## NiSe2 [#164]
r²SCAN+rVV10 results
volume: 18 Å³ per atom
lab value: NiSe2 (Pa-3): volume = 17.65 Å³/atom (diffraction)

## FeOF [#31]
r²SCAN+rVV10 results
max. AM spin splitting: 0.44 eV
average altermagnetic spin splitting: 0.102 eV
energy of the lowest non-altermagnetic order relative to the lowest altermagnetic order: 26.7 meV per magnetic atom

## PbCl2 [#225]
r²SCAN+rVV10 results
ΔE_f: -1.4 eV per atom
lab value: PbCl2 (Pnma): formation enthalpy = -359.4 kJ/mol (298 K)

## RbLuO2 [R-3m]
r²SCAN+rVV10 results
bulk modulus B_0: 98 GPa

## Li3PS4 [#31]
GGA-PBE results
volume: 20 Å³ per atom

## Ta4C2PCl [R-3m]
r²SCAN+rVV10 results
mass density: 11.85 g/cm3
decomposition energy (negative if stable): 76 meV atom⁻¹
crystal binding energy relative to isolated atoms: 7.59 eV per atom
total density of states (TDOS) at E_F: 0.32 per eV per atom

## AuIrF8 [#10]
GGA-PBE results
ΔE_f: -1.2 eV per atom

## LaAl3Ge3 [#194]
r²SCAN results
ΔE_f: -0.4 eV per atom

## Cs2GaSbBr6 [#225]
HSE results
calculated band-gap energy: 0.3 eV

## Sr2FeO4 [I4/mmm]
r²SCAN+U+rVV10 results
volume: 13 Å³ per atom

## LaCo3Ni2 [P6/mmm], j: 1.1, double counting: fixed, kelvin: 600
PBEsol+DMFT at 600 K with J = 1.1 eV and a fixed double counting results
magnetic-ion contribution to the states at the poorer edge of the DMFT gap (0 if there is no gap or a wide band sets it): 0.0 %

## Zn3H2Cl4 [Fdd2]
r²SCAN results
ΔE_f: -0.9 eV per atom

## KCd4Tl [Cmmm]
r²SCAN results
mass density: 6.93 g/cm3
decomposition energy (negative if stable): 57 meV atom⁻¹
crystal binding energy relative to isolated atoms: 1.27 eV per atom
total density of states (TDOS) at E_F: 0.42 per eV per atom

## AgInS2 [#33]
GGA-PBE results
volume: 25 Å³ per atom
lab value: volume = 24.22 Å³/atom (diffraction)

## double perovskite Sr2LuTaO6
DD-r²SCANH with spin-orbit coupling results
calculated band-gap energy: 6.4 eV

## Ca2C3 [#12]
r²SCAN results
net spin moment: 0.0 μB/atom